{"formula": "alpha-ZrSi", "sg": "Pnma", "case": "-1.5% biaxial strain in the (001) plane", "xc": "r²SCAN", "V/N [Å^3/atom]": 17.3, "lab value": "unstrained ZrSi (Pnma): volume = 17.41 Å³/atom (diffraction)"}
{"formula": "tetragonal TiHfCN", "sg": "P4/mmm, tetragonal", "case": "+0.8% uniaxial strain along [001]", "xc": "r²SCAN", "remark": "without LO-TO splitting", "maximum zone-center phonon frequency (no LO-TO splitting) [1/cm]": 607}
{"formula": "trigonal PbGe7", "sg": "P3m1, trigonal", "xc": "PET-OMAD-S (machine-learned potential)", "C44 [GPa]": 24.45}
{"formula": "GeBi2S2Te2", "case": "two-dimensional structure, +1.6% uniaxial strain in its plane, at right angles to a shortest lattice vector", "xc": "GGA-PBEsol", "calculated energy gap [eV]": 0.73}
{"formula": "Hg2CdSTe2", "sg": "Imm2", "xc": "GGA-PBE", "remark": "doubtful", "GH [GPa]": 12.84, "polycrystalline Young's modulus (Hill) [GPa]": 35.05, "Poisson's ratio from the Hill-averaged bulk and shear moduli": 0.365, "aggregate compressional wave velocity VP [km s⁻¹]": 3.003, "transverse elastic wave velocity in the polycrystal [km s⁻¹]": 1.386, "Debye characteristic temperature from elastic data [K]": 144.7}
{"formula": "tetragonal Al2PSb", "sg": "P4/mmm, tetragonal", "case": "at 1.5 GPa", "xc": "GGA-PBEsol", "density of states N(E) averaged over approximately EF ± 0.2 eV [states/eV per atom]": 0.499}
{"formula": "rhombohedral GeS", "sg": "R3m, rhombohedral", "xc": "GGA-PBEsol", "lattice parameter along the a axis [angstrom]": 3.759, "volumetric mass density [g/cc]": 4.535, "average distance from each atom to its closest neighbor [angstrom]": 2.566, "shortest S–neighbor distance in the first coordination shell [angstrom]": 2.566, "lab value": "GeS (amorphous): density = 3.31 g/cm³"}
{"formula": "L12 MnPt3", "case": "at 3 GPa", "xc": "GGA-PBE", "frequency of the lowest Γ-point optical mode (negative values denote imaginary frequencies) [1/cm]": 119.5}
{"formula": "monoclinic Sn4S2SeTe", "sg": "C2/m, monoclinic", "case": "+1% biaxial strain in the (100) plane", "xc": "GGA-PBE", "calculated energy gap [eV]": 0.00}
{"formula": "monoclinic BiScN2", "sg": "C2/m, monoclinic", "xc": "GGA-PBE", "volumetric mass density [g/cc]": 8.145, "average distance from each atom to its closest neighbor [angstrom]": 2.279, "lattice parameter along the a axis [angstrom]": 11.30, "unit-cell edge length b [angstrom]": 3.403, "length of lattice vector c [angstrom]": 6.098, "β (conventional cell) [degrees]": 101.3}
{"formula": "tetragonal Hf5Te4", "sg": "I4/m, tetragonal", "xc": "r²SCAN", "heat of formation [eV per atom]": -0.72}
{"formula": "LiY2Pt", "sg": "Fm-3m", "xc": "DFT-LDA", "density of states N(E) averaged over approximately EF ± 0.2 eV [states/eV per atom]": 0.800, "Fermi velocity averaged over the Fermi surface [10⁵ m/s]": 3.077}